When monoclinic ordered Ta₀.₅Nb₀.₅W (space group P2/m) (-1% uniaxial deformation along [100]) is calculated with DFT-PBEsol, the cell volume per atom is 16.4 Å^3/atom.

When monoclinic ordered LiTa₀.₅Nb₀.₅O₃ (space group C2) (biaxially strained by +1.5% in the (001) plane) is calculated with SevenNet-0 (machine-learned potential), the cell volume per atom is 12.9 Å^3/atom.

We ran DFT-PBE on orthorhombic HfTeO₄ (space group Cmmm) and found that its cell volume per atom is 13.7 Å^3/atom.

When tetragonal NaSbHf₂O₆ (space group I4̄2m) is calculated with DFT-PBEsol, the cell volume per atom is 12.8 Å^3/atom.

We ran Stillinger-Weber (force field) on Hg4Se3Te (space group P3m1) and found that its cell volume per atom is 29.5 Å^3/atom.

When BaSrSi4 (space group P-3m1) is calculated with PBE+D4+U, the cell volume per atom is 23.8 Å^3/atom.

When tetragonal Ti₂Ag (space group I4/mmm) is calculated with PET-OMat-S (machine-learned potential), the cell volume per atom is 17.3 Å^3/atom.

We ran vdW-DF-cx on K2S (space group Fm-3m) and found that its cell volume per atom is 33.8 Å^3/atom. Experimentally, K2S (Fm-3m) has a volume of 33.65 Å³/atom (diffraction).

We ran SevenNet-0 (machine-learned potential) on rhombohedral cobalt aluminide (space group R3̄m) (-1.5% uniaxial deformation along [112̄0]) and found that its cell volume per atom is 12.7 Å^3/atom.

When rocksalt germanium carbide is calculated with GFN1-xTB (tight binding), the cell volume per atom is 10.6 Å^3/atom.

We ran PET-OMat-S (machine-learned potential) on orthorhombic IrCu (space group Cmmm) and found that its cell volume per atom is 13.7 Å^3/atom.

When cubic indium (space group Im3̄m) (+1% uniaxial deformation along [111]) is calculated with SevenNet-l3i5 (machine-learned potential), the cell volume per atom is 27.8 Å^3/atom. When unstrained In (I4/mmm) is measured, the volume is 26.02 Å³/atom (diffraction).

We ran PBE+U on Zn2SeTe (space group P-4m2) and found that its cell volume per atom is 26.6 Å^3/atom.

When monoclinic CoPdNi₂ (space group C2/m) is calculated with DFT-PBEsol, the cell volume per atom is 11.6 Å^3/atom.

When tetragonal CaZn₂Sb₂ (space group I4/mmm) (under an applied pressure of 4 GPa) is calculated with PET-OMat-S (machine-learned potential), the cell volume per atom is 23.4 Å^3/atom. In the lab, CaZn2Sb2 (P-3m1) at ambient pressure shows a volume of 25.50 Å³/atom (diffraction).

When orthorhombic Ge₂CSe₆ (space group C222) is calculated with PBEsol+D3, the cell volume per atom is 30.1 Å^3/atom.